{"compound": "TaMo2B3O12", "space_group": "I41/amd", "method": "r2SCAN+U", "largest site-resolved magnetic moment [μB]": 0.60, "magnetisation μ_0M [T]": 0.00, "min(E_non-FM) − E_FM [meV per magnetic atom]": -26}
{"compound": "Pd9FeO10", "space_group": "P2/m", "method": "r2SCAN+U", "remark": "the magnetic order is undecided", "largest site-resolved magnetic moment [μB]": 3.43, "magnetisation μ_0M [T]": 0.19, "abs(P(E_F)) [%]": 18, "min(E_non-FM) − E_FM [meV per magnetic atom]": 0.0}
{"compound": "Mn2HF3", "space_group": "P4/nmm", "method": "r2SCAN+U", "largest site-resolved magnetic moment [μB]": 4.38, "magnetisation μ_0M [T]": 0.00, "min(E_non-FM) − E_FM [meV per magnetic atom]": -51.4}
{"compound": "MoCu3O6", "space_group": "P1", "method": "r2SCAN+U", "largest site-resolved magnetic moment [μB]": 0.68, "magnetisation μ_0M [T]": 0.00, "min(E_non-FM) − E_FM [meV per magnetic atom]": -14}
{"compound": "VNbBa2O6", "space_group": "I4/mmm", "method": "r2SCAN+U", "largest site-resolved magnetic moment [μB]": 1.49, "magnetisation μ_0M [T]": 0.00, "min(E_non-FM) − E_FM [meV per magnetic atom]": -35}
{"compound": "Os2VSi", "space_group": "Fm-3m", "method": "r²SCAN", "remark": "the magnetic order is undecided", "largest site-resolved magnetic moment [μB]": 0.89, "magnetisation μ_0M [T]": 0.00, "abs(P(E_F)) [%]": 0.00, "min(E_non-FM) − E_FM [meV per magnetic atom]": -3}
{"compound": "VB2O5", "space_group": "C2", "method": "r2SCAN+U", "largest site-resolved magnetic moment [μB]": 0.72, "magnetisation μ_0M [T]": 0.00, "min(E_non-FM) − E_FM [meV per magnetic atom]": -16.5}
{"compound": "MnAlSi", "space_group": "Fdd2", "method": "r2SCAN+rVV10", "largest site-resolved magnetic moment [μB]": 1.63, "magnetisation μ_0M [T]": 0.00, "min(E_non-FM) − E_FM [meV per magnetic atom]": -252}
{"compound": "BiMnPtO5", "space_group": "Pbam", "method": "r²SCAN", "largest site-resolved magnetic moment [μB]": 3.20, "magnetisation μ_0M [T]": 0.00, "min(E_non-FM) − E_FM [meV per magnetic atom]": -31}
{"compound": "PtFe3", "space_group": "Pm-3n", "method": "r²SCAN", "largest site-resolved magnetic moment [μB]": 3.05, "magnetisation μ_0M [T]": 2.06, "abs(P(E_F)) [%]": 50, "min(E_non-FM) − E_FM [meV per magnetic atom]": 243, "observed": "Fe0.75Pt0.25 (Pm-3m): saturation moment per atom = 2.15 μB; PtFe3 (ordered fcc, Pm-3m): ordered moment = 2.7 μB (for Fe)"}
{"compound": "FeSi2O5", "space_group": "Cccm", "method": "r2SCAN+U", "largest site-resolved magnetic moment [μB]": 3.32, "magnetisation μ_0M [T]": 0.00, "min(E_non-FM) − E_FM [meV per magnetic atom]": -39}
{"compound": "NiCrB2O6", "space_group": "R-3", "method": "r2SCAN+U", "largest site-resolved magnetic moment [μB]": 1.82, "magnetisation μ_0M [T]": 0.00, "min(E_non-FM) − E_FM [meV per magnetic atom]": -26.8}
{"compound": "PdFe2", "space_group": "I4/mmm", "method": "r²SCAN", "largest site-resolved magnetic moment [μB]": 3.07, "magnetisation μ_0M [T]": 1.87, "abs(P(E_F)) [%]": 72, "min(E_non-FM) − E_FM [meV per magnetic atom]": 9}
{"compound": "CrB4O6N", "space_group": "P63/m", "method": "r2SCAN+U", "largest site-resolved magnetic moment [μB]": 2.42, "magnetisation μ_0M [T]": 0.00, "min(E_non-FM) − E_FM [meV per magnetic atom]": -57}
{"compound": "Ni2BaF6", "space_group": "Pnma", "method": "r2SCAN+U", "largest site-resolved magnetic moment [μB]": 1.74, "magnetisation μ_0M [T]": 0.00, "min(E_non-FM) − E_FM [meV per magnetic atom]": -28}
{"compound": "Rh2PtMnO6", "space_group": "R3", "method": "r2SCAN+U", "largest site-resolved magnetic moment [μB]": 4.07, "magnetisation μ_0M [T]": 0.00, "min(E_non-FM) − E_FM [meV per magnetic atom]": -5}